NiFeF₆ in No. 155 / r2SCAN+U / calculated direct band gap: 0.41 eV
K2TlFe3O6 in C2/m / hybrid DFT (HSE06) / calculated E_gap: 2.62 eV
TmBO3 in Ama2 / PBE0 (remark: 4f levels left out) / Eg (PBE0): 7.16 eV
EuMg2Al2N4 in Cm / DFT (r2SCAN) / calculated direct band gap: 0.11 eV
Ca₂MnO₂(OH)₃ in No. 2 / r2SCAN+U+rVV10 / E_f: -2.15 eV per atom
LaPt2Al3 in C2/m / DFT (LDA) / V/N: 18.2 Å³/atom
MgGeF₆ in No. 148 / DFT (r2SCAN) / crystal density: 3.68 g/cm3 / decomposition energy ΔEd (compound minus competing phases): -122 meV/atom / E_coh: 4.50 eV per atom
BiHgO₂Cl in No. 62 / r2SCAN+rVV10 / crystal density: 7.71 g/cm3 / decomposition energy ΔEd (compound minus competing phases): 57 meV/atom / E_coh: 3.08 eV per atom
KTl2MoF6 in Fm-3m / r2SCAN+U / total magnetic moment per atom: 0.30 Bohr magnetons per atom
VSe in P63/mmc / DFT (r2SCAN) / V/N: 18.4 Å³/atom; vs experiment: volume 16.59 Å³/atom (diffraction)
CsPaTe₃ in No. 221 / r2SCAN+rVV10 / crystal density: 6.00 g/cm3 / decomposition energy ΔEd (compound minus competing phases): 8 meV/atom / E_coh: 4.17 eV per atom
cubic RbGeBr₃ in No. 221 / rev-vdW-DF2 / V/N: 33.1 Å³/atom; vs experiment: RbGeBr3 (Pna21): volume 34.80 Å³/atom (diffraction)
KPaUO₆ in No. 129 / r2SCAN+U / crystal density: 6.52 g/cm3 / decomposition energy ΔEd (compound minus competing phases): 49 meV/atom
FeOCl in No. 59 / r2SCAN+rVV10 / crystal density: 3.68 g/cm3 / decomposition energy ΔEd (compound minus competing phases): 6 meV/atom / E_coh: 4.50 eV per atom; vs experiment: density 3.606 g/cm³ (single crystal, X-ray density)
Ba₂In₄Ga₂S₁₁ in No. 1 / r2SCAN+rVV10 / E_f: -1.16 eV per atom
CaCo₄ in No. 139 / DFT-PBE / maximum atomic magnetic moment μ_max: 1.70 μB / magnetization: 0.96 T / magnitude of the spin polarization at the Fermi level: 48 % / magnetic energy difference ΔE = E_other − EFM (lowest-energy other order): 73.8 meV per magnetic atom
gamma-K₂CO₃ / r2SCANh / V/N: 15.4 Å³/atom; vs experiment: volume 15.71 Å³/atom (diffraction)
Tl₂BeCl₄ in No. 121 / r2SCAN+rVV10 / V/N: 26.8 Å³/atom
2-MnP₄ in No. 2 / DFT-PBE / crystal density: 4.05 g/cm3 / decomposition energy ΔEd (compound minus competing phases): -62 meV/atom / E_coh: 3.95 eV per atom; vs experiment: density 4.065 g/cm³ (triclinic 2-layer (2L), 298 K, X-ray density)
CoRuBe₂ in No. 225 / DFT (r2SCAN) / E_f: -0.18 eV per atom
NaY₂CuS₄ in No. 12 / hybrid DFT (HSE06) / calculated E_gap: 0.88 eV
Th₇Te₁₂ in No. 174 / r2SCAN+rVV10 / crystal density: 8.86 g/cm3 / E_coh: 5.41 eV per atom / DOS(EF): 0.30 per eV per atom
TlCu₂Te₂ in No. 139 / DFT (r2SCAN) / E_f: -0.20 eV per atom; vs experiment: formation enthalpy -0.191 eV/atom (298 K, EMF)
Li₇Co₂O₇ in No. 162 / DFT (r2SCAN) / crystal density: 3.22 g/cm3 / decomposition energy ΔEd (compound minus competing phases): 45 meV/atom / E_coh: 4.32 eV per atom / DOS(EF): 0.42 per eV per atom
Li₅AlGe₂ in No. 59 / DFT-PBE / V/N: 16.8 Å³/atom
CsRbNb2Cl6 in Fm-3m / DFT (r2SCAN) / total magnetic moment per atom: 0.00 Bohr magnetons per atom
Zn₂Si₂BN₅ in No. 5 / DFT (r2SCAN) / total magnetic moment per atom: 0.00 Bohr magnetons per atom
TiFeGe in No. 62 / DFT (r2SCAN) / V/N: 14.3 Å³/atom
SBr₂ in No. 122 / rev-vdW-DF2 / calculated E_gap: 1.43 eV
LuAlO₃ in No. 148 / DFT-PBEsol / total magnetic moment per atom: 0.00 Bohr magnetons per atom
Heusler LuPd₂In in No. 225 / DFT (r2SCAN) / B0: 124 GPa
NiPtTe₃ in No. 166 / r2SCAN+rVV10 / E_f: -0.30 eV per atom